With r²SCANh+SOC, we obtain for Se substituting for O in scheelite-type LuVO4 [I41/a] (3.12% Se) a calculated widest gap near the Fermi level of 2.215 eV and a calculated gap between filled and empty levels of 2.215 eV. When undoped LuVO4 (I41/amd) is measured, the band gap is 3.76 eV (optical absorption).
Calculations on CsCuF₃ [I4/mcm] with r²SCAN+SOC yield a density of states within about 0.4 eV of the Fermi level of 0.222 states/eV per atom.
Calculations on PdCuZnAl (110) [P4mm] (10.7 Å film) with HSE06 yield a density of states within about 0.2 eV of the Fermi level of 0.279 states/eV per atom.
Calculations on a Mg_Zn center in ScCo₄Zn [F4̄3m] (1 in 4) with PBEsol+DMFT yield a largest lasting moment of a d shell in the paramagnet of 0.555 μB and a largest instantaneous moment of a d shell of 1.508 μB.
Calculations on a neutral Mg_Ca center (4-fold site) in Ca₄MgAg [P4/mmm] (24-atom cell) with r2SCAN yield a mean outward shift of the defect site's first shell of neighbours of -0.300 Å and a largest shift of a host atom of 0.311 Å.
Calculations on a (0001) film of BaPb₃ (about 14 Å thick, with Sn for the outermost Pb) with HISS yield a work function of 3.4 eV.
Calculations on MgNiSi [Pnma] with HSE06 (remark: doubtful: it includes the strain energy of another functional's geometry) yield an energy of formation of -0.4 eV/atom.
With optB86b-vdW, we obtain for CuGaOS (110) [P2₁/c] (8.9 Å film) an electron affinity of 4.3 eV.
Calculations on Ti4Ru8Sn3Ge [Pm-3m] with HSE06 yield a calculated band gap of 0.7 eV.
With LDA, we obtain for the (100) surface of RbMoPO5Cl [P4/nmm] (6.5 Å film) an ionization energy of 4.5 eV.
With PBEsol, we obtain for Ca₂PdPtO₆ [P312] a volume of 13 Å³/atom.
Calculations on MgHfZn [P4/nmm] with rev-vdW-DF2 (remark: doubtful: it includes the strain energy of another functional's geometry) yield an energy of formation of -0.1 eV/atom.
With BEEF-vdW, we obtain for La₂Pd₃CuAl₄ [P4̄m2] a density of states within about 0.4 eV of the Fermi level of 0.731 states/eV per atom.
With HSE12, we obtain for TlI₃ (001) [Pnma] (19.1 Å film) an ionization energy of 7.0 eV.
Calculations on a Li_Cu center in AgCuIn₄ [Cccm] (1 in 6) with r2SCAN yield a lattice constant a of 5.501 Å, a lattice constant b of 9.614 Å, a lattice constant c of 9.577 Å, a mean distance from the doped site to its 10 nearest neighbours of 2.884 Å and a change in volume per atom of 0.703 %.
With PBEsol, we obtain for Hf₂Zr₄GaSb₂ [Amm2] an energy of formation of -0.7 eV/atom.